DFT results

AgNO2 [Imm2], neutral vacant Ag site, 32-atom cell
functional: r²SCAN+D3(BJ)
mean outward relaxation of the nearest neighbours around the defect: 0.054 angstrom
largest displacement of a host atom: 0.240 angstrom

HfZr2Se6 [R-3], 2D slab, 2 layers
functional: PBE0@PBE
calculated band gap E_g: 1.77 eV

Sn3PtSe8 [P-3m1], substitutional As impurity at the Se site (site 3 of 4), 12.5% As
functional: r²SCAN+rVV10
remark: doubtful: two programs disagree under rev-vdW-DF2
unit cell dimension c: 23.14 angstrom
average distance from the dopant site to its 3 nearest neighbors: 2.768 angstrom
lattice volume change on a per-atom basis: -3.333 %

NbSb2 [C2/m], (010)-oriented surface, 7.2 Å film
functional: RPBE
remark: doubtful: it includes the strain energy of another functional's geometry
surface formation energy: 1.06 J/m²

ordered Ge0.1Si0.9 [I-4m2]
functional: GFN1-xTB (tight binding)
single-crystal elastic constant C13: 61.29 GPa
single-crystal elastic constant C33: 125.2 GPa
single-crystal elastic constant C44: 55.53 GPa
VRH Poisson's ratio: 0.270
hardness (Vickers, empirical estimate): 6.815 GPa

AgLiS [Cmcm], (100)-oriented surface, 9.0 Å film
functional: DFT-LDA
mean nearest-neighbor separation: 2.346 angstrom
z_max − z_min of the slab's atomic positions: 7.130 angstrom
smallest interatomic separation: 2.321 angstrom

Lu4MgHgS8 [F-43m]
functional: GGA-PBEsol
V/N: 23.3 A^3/atom

ThHf2O6 [P-31m], neutral interstitial Hf, 27-atom cell
functional: r²SCAN
largest displacement of a host atom: 0.280 angstrom

SnO [Pmn21]
functional: r²SCAN+D3(BJ)
V/N: 19.2 A^3/atom
experiment: SnO (P4/nmm): volume = 17.48 Å³/atom (diffraction)

ordered Sb2S1.5Te1.5 [P21/m]
functional: MACE-MPA-0+D3(BJ) (machine-learned potential)
Hill-averaged shear modulus G_H: 6.68 GPa
VRH Young's modulus: 18.33 GPa
Γ-point frequency of the computational cell's topmost phonon branch: 304.3 cm^-1
VRH Poisson's ratio: 0.372
polycrystalline longitudinal sound velocity: 2.423 km s⁻¹
v_t (polycrystal): 1.095 km s⁻¹

Lu2Si2O7 [C2/m], (110)-oriented surface, 5.3 Å film
functional: r²SCAN
remark: doubtful: it includes the strain energy of another functional's geometry
surface formation energy: 1.28 J/m²

diamond cubic Si [Fd-3m], (110)-oriented surface, 15.4 Å film, hydrogen-capped
functional: DFT-LDA
valence band maximum below the vacuum level: 4.76 eV

MgCd3Se2TeS [Pm]
functional: MACE-MPA-0+D3(BJ) (machine-learned potential)
V/N: 28.9 A^3/atom

Sr2FeO4, (001) film, about 12 Å thick (on the ordered crystal's own axes), with Pb for the outermost Sr
functional: GGA-PBEsol
maximum spin magnetic moment on a single atom: 2.680 μ_B

alpha-cristobalite-like CO2 [P41212], (001)-oriented surface, 4.2 Å film
functional: GGA-PBE
mean nearest-neighbor separation: 1.297 angstrom
z_max − z_min of the slab's atomic positions: 4.487 angstrom
smallest interatomic separation: 1.185 angstrom

wurtzite Si0.5Ge0.5, neutral Si on the Ge site, 48-atom cell
functional: GGA-PBEsol
calculated largest energy gap near the Fermi level: 0.311 eV
calculated energy gap between occupied and unoccupied states: 0.311 eV
experiment: Si0.5Ge0.5 (alloy, amorphous): optical gap = 1.45 eV (film, hydrogenated a-Si,Ge:H, about 50 at.% Ge, glow discharge, Tauc plot)